Simulation summary

formula & symmetry & case & theory & remark & result & measured \\
\hline
CuGaAsCl & - & freestanding sheet & r2SCAN & doubtful & work function Φ 4.34 eV & - \\
PtCu2Al3 & Fmm2 & - & PET-OMat-S (machine-learned potential) & without LO-TO splitting & highest-frequency Γ mode without LO–TO splitting 370 cm-1 & - \\
molybdenum chromium nitride Mo3CrN4 & P-6m2, hexagonal & biaxial ε_∥ = +0.8%, (0001) plane & PBEsol & - & lattice parameter a 2.811 angstrom; c-axis lattice parameter 11.03 angstrom; ρ_calc 8.706 g/cc; average nearest-neighbour interatomic distance 2.103 angstrom; shortest N nearest-neighbour distance 2.045 angstrom; longest N bond length in the first coordination shell 2.196 angstrom & - \\
ordered Sn0.25Ge0.25Si0.5O2 & Pmmm, orthorhombic & applied [100]–[001] shear of +2.25% & PBEsol & - & theoretical bandgap 1.76 eV & - \\
C15 ScAl2 & - & - & r2SCAN & - & lattice parameter a 7.557 angstrom; ρ_calc 3.045 g/cc; average nearest-neighbour interatomic distance 2.825 angstrom & a = 7.58 Å (powder XRD), density 3.017 g/cm³ (X-ray density) \\
ZrTa2 intermetallic & I4/mmm, tetragonal & uniaxially strained by -1.5% along [001] & LDA & - & electronic density of states near the Fermi level (within about 0.2 eV) 1.348 states/eV per atom; ⟨v_F⟩ 3.581 10⁵ m/s; strain energy per atom 2.062 meV/atom; uniaxial stress (tension positive) -1.998 GPa & - \\
beta-sodium disulfide & - & - & PBE & - & volume 22.7 Å^3/atom & NaS (R-3m): volume 26.23 Å³/atom (diffraction) \\
ordered In0.75Al0.25P & P-43m, cubic & ε_biax = +2.4% in the (001) plane, all other strains zero & r2SCAN & - & average nearest-neighbour interatomic distance 2.493 angstrom; shortest P nearest-neighbour distance 2.434 angstrom; longest P bond length in the first coordination shell 2.591 angstrom & - \\
tetragonal molybdenum dioxide & - & uniaxially strained by -1% along [110] & LDA & - & electronic density of states near the Fermi level (within about 0.2 eV) 0.745 states/eV per atom; DOS spin polarization near E_F 25.37 %; max. atomic spin moment m_s 1.358 μ_B & - \\
ordered Ge0.25Si0.75O2 & C2/m, monoclinic & biaxial ε_∥ = +1.6%, (001) plane & PBEsol & doubtful & strain energy per atom 6.638 meV/atom & - \\
SnVS2Te2 & P-6m2, hexagonal & - & PBE+D3(BJ) & - & ΔH_f -0.30 eV per atom & - \\
ZrGeO4 (zirconium germanate) & Cmmm, orthorhombic & - & rigid-ion Morse (force field) & - & G_H 135.3 GPa; polycrystalline Young's modulus (Hill) 348.6 GPa; ν_H 0.288; longitudinal sound velocity v_l (polycrystalline) 8.932 km/s; transverse wave speed c_T in a polycrystalline solid 4.870 km/s; Θ_D (elastic) 725.9 K & - \\